Experimentally, NaO5V2 (Pmmn) has an electronic permittivity of 3.9 (single crystal, along c, 300 K, oscillator fit to infrared reflectivity). With r²SCAN+U shifted to the HSE06 gap, we obtain for NaO₅V₂ in No. 31 a n∞ of 2.26, an electronic dielectric constant of 5.11, a refractive index at a wavelength of 589 nm of 3.19, a zero-frequency electronic birefringence Δn(0) of 0.587, an optical anisotropy Δn (589 nm) of 2.448 and a direct-transition absorption onset at α = 1 × 10⁴ cm⁻¹ of 2.21 eV. With r²SCAN+U shifted to the HSE06 gap, we obtain for Ra2YCu2CoO7 in Pmmm a n∞ of 2.47, an electronic dielectric constant of 6.08, a refractive index at a wavelength of 589 nm of 3.04, a zero-frequency electronic birefringence Δn(0) of 0.424, an optical anisotropy Δn (589 nm) of 0.939 and a direct-transition absorption onset at α = 1 × 10⁴ cm⁻¹ of 2.27 eV. With r²SCAN shifted to the HSE06 gap, we obtain for CaO₁₂Pu₄ in No. 12 a n∞ of 2.27, an electronic dielectric constant of 5.15, a refractive index at a wavelength of 589 nm of 2.78, a zero-frequency electronic birefringence Δn(0) of 0.306, an optical anisotropy Δn (589 nm) of 0.749 and a direct-transition absorption onset at α = 1 × 10⁴ cm⁻¹ of 2.13 eV. With r²SCAN shifted to the HSE06 gap, we obtain for BiNdO₈P₂ in No. 119 a n∞ of 1.86, an electronic dielectric constant of 3.44, a refractive index at a wavelength of 589 nm of 1.88, a zero-frequency electronic birefringence Δn(0) of 0.092, an optical anisotropy Δn (589 nm) of 0.095 and an Abbe's number of 44. Calculations on CdGdOSb in No. 129 with r²SCAN shifted to the HSE06 gap yield a n∞ of 3.32, an electronic dielectric constant of 11.0, a refractive index at a wavelength of 589 nm of 3.84, a zero-frequency electronic birefringence Δn(0) of 0.065, an optical anisotropy Δn (589 nm) of 0.043 and a direct-transition absorption onset at α = 1 × 10⁴ cm⁻¹ of 1.69 eV. Calculations on H₆LuNaRu in No. 216 with r²SCAN shifted to the HSE06 gap yield a n∞ of 2.22, an electronic dielectric constant of 4.93, a refractive index at a wavelength of 589 nm of 2.29, an Abbe's number of 26, a direct-transition absorption onset at α = 1 × 10⁴ cm⁻¹ of 4.15 eV and a theoretical absorption onset relative to the band gap of 0.10 eV. Calculations on Bi₂Br₂SeTe in No. 156 with r²SCAN+rVV10 shifted to the HSE06 gap yield a n∞ of 3.02, an electronic dielectric constant of 9.12, a refractive index at a wavelength of 589 nm of 3.52, a zero-frequency electronic birefringence Δn(0) of 0.237, an optical anisotropy Δn (589 nm) of 0.423 and a direct-transition absorption onset at α = 1 × 10⁴ cm⁻¹ of 1.64 eV. Calculations on C6H11NO3 in P21 with r²SCAN+rVV10 shifted to the HSE06 gap yield a n∞ of 1.60, an electronic dielectric constant of 2.57, a refractive index at a wavelength of 589 nm of 1.62, a zero-frequency electronic birefringence Δn(0) of 0.060, an optical anisotropy Δn (589 nm) of 0.063 and an Abbe's number of 68. Calculations on Na₂S₄TiY in No. 10 with r²SCAN shifted to the HSE06 gap yield a n∞ of 2.35, an electronic dielectric constant of 5.50, a refractive index at a wavelength of 589 nm of 2.89, a zero-frequency electronic birefringence Δn(0) of 0.300, an optical anisotropy Δn (589 nm) of 1.055 and a direct-transition absorption onset at α = 1 × 10⁴ cm⁻¹ of 2.01 eV. Calculations on Lu₂O₅Ti in No. 62 with r²SCAN shifted to the HSE06 gap yield a n∞ of 2.00, an electronic dielectric constant of 4.00, a refractive index at a wavelength of 589 nm of 2.03, a zero-frequency electronic birefringence Δn(0) of 0.028, an optical anisotropy Δn (589 nm) of 0.030 and an Abbe's number of 40. Calculations on Na3PoF in Pm-3m with r²SCAN shifted to the HSE06 gap yield a n∞ of 2.13, an electronic dielectric constant of 4.53, a refractive index at a wavelength of 589 nm of 2.30, a direct-transition absorption onset at α = 1 × 10⁴ cm⁻¹ of 2.55 eV, a theoretical absorption onset relative to the band gap of 0.37 eV and a direct-transition absorption onset at α = 10 × 10⁴ cm⁻¹ of 3.29 eV. Calculations on La₂NpRb₃S₆ in No. 12 with r²SCAN+rVV10 shifted to the HSE06 gap yield a n∞ of 2.18, an electronic dielectric constant of 4.73, a refractive index at a wavelength of 589 nm of 2.41, a zero-frequency electronic birefringence Δn(0) of 0.182, an optical anisotropy Δn (589 nm) of 0.396 and a direct-transition absorption onset at α = 1 × 10⁴ cm⁻¹ of 2.18 eV.